Calculated properties

## Al7P2AsSb4 in R3m
DFT-r2SCAN results
unit-cell parameter a: 4.174 Å
cell parameter along the c axis: 71.88 Å
crystallographic density D_x: 3.733 g cm⁻³
nearest-neighbor distance averaged over all atoms: 2.499 Å

## lead(II) iodide, 2D sheet, biaxially strained in plane by -1%
rSCAN results
average electron effective mass: 0.28 m₀

## TiNbRh6Ga4 in Cmmm
DFT-HSE06 results
formation enthalpy: -0.90 eV per atom

## V2SiN2S2 in P-6m2
PET-MAD-S 1.6 (machine-learned potential) results
remark: without LO-TO splitting
ω_max(Γ): 974 cm-1

## RhAuCd2In2 in P4/mmm
DFT-r2SCAN results
density of states N(E) averaged over approximately E_F ± 0.4 eV: 0.443 states/eV per atom

## CuGeNS in R3m
DFT-HSE06 results
density of states N(E) averaged over approximately E_F ± 0.2 eV: 0.030 states/eV per atom

## Rh5Ni in P-3m1
DFT-HSE06 results
formation enthalpy: -0.05 eV per atom

## SrYF5 in P4/mmm
DFT-HSE06 results
theoretical lowest direct bandgap: 8.668 eV

## KTiSe2 in C2/c, with the lattice vectors of RbTiSe2
DFT-r2SCAN results
magnetic moment per atom: 0.25 μ_B/atom

## TaVSi3C5 in Cm
SevenNet-l3i5 (machine-learned potential) results
remark: without LO-TO splitting
ω_max(Γ): 758 cm-1

## cubic indium(III) nitride, sheared by +6.75% between the [110] and [001] axes
DFT-r2SCAN results
nearest-neighbor distance averaged over all atoms: 2.151 Å
minimum distance from In to its nearest neighbors: 2.151 Å
longest In–neighbour distance in the first coordination sphere: 2.184 Å

## Ga2BN3 in Imm2, at a pressure of 7.5 GPa
DFT-PBEsol results
theoretical E_gap: 2.92 eV

## K2TiN2 in P-3m1, +2.4% biaxial (0001) strain at constant perpendicular cell length
PET-OMat-S (machine-learned potential) results
strain energy: 10.95 meV/atom
mean in-plane stress (negative in compression): 3.638 GPa

## MoRu2Ni in P4/mmm
SevenNet-l3i5 (machine-learned potential) results
V/N: 13.7 Å³/atom

## Co3Ga in Pm-3m, +2% biaxial strain in the (001) plane, other dimensions held
PBEsol+SOC results
density of states N(E) averaged over approximately E_F ± 0.2 eV: 1.657 states/eV per atom
highest spin magnetic moment among all atomic sites: 1.407 μ_B
largest single-atom μ_orb (magnitude): 0.112 μ_B

## ZnV2O4 in I41/amd, at 2 GPa
DFT-PBEsol results
density of states N(E) averaged over approximately E_F ± 0.4 eV: 0.611 states/eV per atom
highest spin magnetic moment among all atomic sites: 1.523 μ_B
lab value: ZnV2O4 (I41/amd) at ambient pressure: ordered moment = 0.65 μB (for V, 1.8 K, neutron powder diffraction)